How well do first-principles methods describe Ba6Nd2Ti4O17 (P63/mmc)?

Volume
- measured: 16.05 Å³/atom (diffraction)
- calculated, DFT (r2SCAN): 16.27 Å³/atom